PBE run on HfWN2 in P-6m2, P substituting for N, 1 in 18 finished: density of states N(E) averaged over approximately E_F ± 0.4 eV = 0.353 states/eV per atom
r2SCAN run on Al₅Rh₂ in P6₃/mmc, Ir_Rh (9-fold site), site fraction 1/8 finished: density of states N(E) averaged over approximately E_F ± 0.4 eV = 0.156 states/eV per atom
PBE+D3(BJ) run on NbTaSe₂Te₂ in P6̄m2, Sb_Se, site fraction 1/8 finished: density of states N(E) averaged over approximately E_F ± 0.4 eV = 0.748 states/eV per atom
RPBE run on NbZr₃Pb₂Ba₂O₁₂ in I4mm (remark: doubtful) finished: density of states N(E) averaged over approximately E_F ± 0.4 eV = 0.182 states/eV per atom
PBEsol run on TaMo3Se8, V substituting for Mo (site 2 of 3) in a sheet, 1 in 9 finished: density of states N(E) averaged over approximately E_F ± 0.4 eV = 0.461 states/eV per atom
r²SCAN+rVV10 run on Pt₂SSe₃ in P3m1 finished: density of states N(E) averaged over approximately E_F ± 0.4 eV = 0.189 states/eV per atom
LDA run on NiCoSi₄ in R3̄m, As_Si (10-fold site), 25% As-doped finished: density of states N(E) averaged over approximately E_F ± 0.4 eV = 0.349 states/eV per atom
PBE run on IrPtSi2 in Pmn21, Ge substituting for Si (site 1 of 2), 1 in 16 finished: density of states N(E) averaged over approximately E_F ± 0.4 eV = 0.162 states/eV per atom
PBEsol run on FeSe (iron monoselenide) in P6₃/mmc, (112̄0) surface, 7.4 Å thick film (remark: doubtful) finished: density of states N(E) averaged over approximately E_F ± 0.4 eV = 1.261 states/eV per atom
PBE run on hexagonal WC in P-6m2, P substituting for C, 1 in 18 finished: density of states N(E) averaged over approximately E_F ± 0.4 eV = 0.130 states/eV per atom
PBE run on rutile vanadium(IV) oxide in P4₂/mnm, N_O, site fraction 1/16 finished: density of states N(E) averaged over approximately E_F ± 0.4 eV = 0.497 states/eV per atom, spin polarization near the Fermi level = 82.90 %, total spin moment per cell = 6.996 μ_B, largest on-site spin moment = 0.988 μ_B
PBEsol run on cubic zirconium(III) nitride finished: density of states N(E) averaged over approximately E_F ± 0.4 eV = 0.324 states/eV per atom, VRH shear modulus G = 162.0 GPa, polycrystalline Young's modulus (Hill) = 405.1 GPa, stiffness matrix element C11 = 599.8 GPa, stiffness matrix element C12 = 105.6 GPa, stiffness matrix element C44 = 121.4 GPa [lab value: shear modulus = 160 GPa, Young's modulus = 510 GPa (fcc), C11 = 471 GPa (rock salt), C12 = 88 GPa (295 K, neutron scattering), C44 = 138 GPa (rock salt)]
PBEsol run on Ta4Nb2N3 in C2/m finished: density of states N(E) averaged over approximately E_F ± 0.4 eV = 0.398 states/eV per atom
PBE run on AlFe₂O₄ spinel in Fd3̄m, Pb_Al, site fraction 1/4 finished: density of states N(E) averaged over approximately E_F ± 0.4 eV = 0.467 states/eV per atom, spin polarization near the Fermi level = -74.15 %, total spin moment per cell = 35.18 μ_B, largest on-site spin moment = 3.840 μ_B
vdW-DF-cx run on MoWTaP₃ in Amm2, neutral V_P (next to 2 Mo and 4 Ta), 30-atom simulation cell finished: density of states N(E) averaged over approximately E_F ± 0.4 eV = 0.453 states/eV per atom
PBE run on PbSi₂Ge₃ in Cm finished: density of states N(E) averaged over approximately E_F ± 0.4 eV = 0.098 states/eV per atom